DFT results

PdSnSe4, sheet by EV93 -> calculated largest E_g near the Fermi energy 0.699 eV, calculated energy separation between the highest filled and lowest empty states 0.699 eV
BaCaZnTe3 in Cmcm by GAM -> calculated largest E_g near the Fermi energy 1.471 eV, calculated energy separation between the highest filled and lowest empty states 1.471 eV
Mg2InPN4 in Pmn21, Hg substituting for In, 1 in 8 by PBEsol+D3 -> calculated largest E_g near the Fermi energy 1.631 eV, calculated energy separation between the highest filled and lowest empty states 0.000 eV
monoclinic double perovskite Sr2InNbO6 by r2SCAN+D3(BJ)-ATM -> calculated largest E_g near the Fermi energy 4.223 eV, calculated energy separation between the highest filled and lowest empty states 4.223 eV
Fe2Te3Se in Pm, neutral Se-on-Te antisite (site 2 of 3), 24-atom cell by HSE06 -> calculated largest E_g near the Fermi energy 1.260 eV, calculated energy separation between the highest filled and lowest empty states 1.260 eV
La2Zr2GeO9 in C2/m, P substituting for O (site 3 of 7), 1 in 18 by DD-RSH-CAM -> calculated largest E_g near the Fermi energy 2.393 eV, calculated energy separation between the highest filled and lowest empty states 2.393 eV, total magnetic moment per cell 1 Bohr magnetons, largest local spin magnetic moment μ_spin 0.420 Bohr magnetons
BeHg6Te7 in R3, cadmium replacing mercury (CdHg) (site 1 of 2), on 1 of 12 sublattice sites by r2SCANh+SOC (remark: doubtful: the k-mesh, or the interpolation on it, may be too coarse) -> calculated largest E_g near the Fermi energy 0.408 eV, calculated energy separation between the highest filled and lowest empty states 0.408 eV
Hg4SiSe6 in Cc, neutral Se vacancy (site 4 of 6), 44-atom cell by sX-LDA -> calculated largest E_g near the Fermi energy 0.990 eV, calculated energy separation between the highest filled and lowest empty states 0.990 eV
MgCdZnO3 in P2/m by B1WC -> calculated largest E_g near the Fermi energy 1.882 eV, calculated energy separation between the highest filled and lowest empty states 1.882 eV
CuBiO2 in P-1, Ni substituting for Cu (site 2 of 2), 1 in 6 by DD-r2SCANH -> calculated largest E_g near the Fermi energy 1.750 eV, calculated energy separation between the highest filled and lowest empty states 1.750 eV, total magnetic moment per cell 1 Bohr magnetons, largest local spin magnetic moment μ_spin 0.990 Bohr magnetons
cadmium pyroborate in P-1 by CAM-B3LYP -> calculated largest E_g near the Fermi energy 7.574 eV, calculated energy separation between the highest filled and lowest empty states 7.574 eV
SrMgS2O8 in R-3 by PBE0-1/3 -> calculated largest E_g near the Fermi energy 9.762 eV, calculated energy separation between the highest filled and lowest empty states 9.762 eV
Al6N2P3As in Cm, neutral antisite phosphorus on the nitrogen sublattice (PN) (site 2 of 2), 36-site supercell by HSE06 -> calculated largest E_g near the Fermi energy 1.455 eV, calculated energy separation between the highest filled and lowest empty states 1.455 eV
AgAlTe2 in I-42d, Na substituting for Ag, 1 in 8 by r2SCAN+rVV10 -> calculated largest E_g near the Fermi energy 1.789 eV, calculated energy separation between the highest filled and lowest empty states 1.789 eV [experimental value: undoped AgAlTe2 (I-42d): band gap = 2.3 eV]
RbCd4P2As in R-3m by HSE06 -> calculated largest E_g near the Fermi energy 0.610 eV, calculated energy separation between the highest filled and lowest empty states 0.610 eV
ringwoodite (magnesium orthosilicate), scandium replacing magnesium (ScMg), on 1 of 8 sublattice sites by PBEsol -> calculated largest E_g near the Fermi energy 4.075 eV, calculated energy separation between the highest filled and lowest empty states 0.000 eV [experimental value: undoped Mg2SiO4 (forsterite, Pnma): optical gap = 7.5 eV (single crystal, onset of absorption, possibly excitonic, band gap may be higher, optical transmission)]
KNaTeBr6 in P312 by DD-RSH-CAM -> calculated largest E_g near the Fermi energy 4.679 eV, calculated energy separation between the highest filled and lowest empty states 4.679 eV
SrB2MnO6 in R-3 by WC -> calculated largest E_g near the Fermi energy 1.799 eV, calculated energy separation between the highest filled and lowest empty states 1.799 eV
CuIn2Se3Cl in P1 by r2SCAN-L -> calculated largest E_g near the Fermi energy 0.814 eV, calculated energy separation between the highest filled and lowest empty states 0.814 eV
cubic perovskite barium zirconate, chromium replacing zirconium (CrZr), x_Cr = 12.5% by r²SCAN -> calculated largest E_g near the Fermi energy 2.472 eV [experimental value: undoped BaZrO3 (cubic perovskite, Pm-3m): band gap = 5.3 eV]
BeAg2GeSe4 in I-4, sulfur replacing selenium (SSe), on 1 of 16 sublattice sites by PBEsol+D3(BJ) -> calculated largest E_g near the Fermi energy 0.634 eV, calculated energy separation between the highest filled and lowest empty states 0.634 eV
Mg2Cd2Se3Te in Cm, neutral cadmium vacancy (VCd) (next to 2 Se and 2 Te), 32-site supercell by GW (G0W0 from PBE) -> calculated largest E_g near the Fermi energy 1.927 eV, calculated energy separation between the highest filled and lowest empty states 1.927 eV
BiGaO3 in Cm by HSE06 -> calculated largest E_g near the Fermi energy 3.473 eV, calculated energy separation between the highest filled and lowest empty states 3.473 eV
lithium orthoniobate in I-43m, nickel replacing lithium (NiLi), on 1 of 12 sublattice sites by DD-r2SCANH (remark: doubtful) -> calculated largest E_g near the Fermi energy 2.534 eV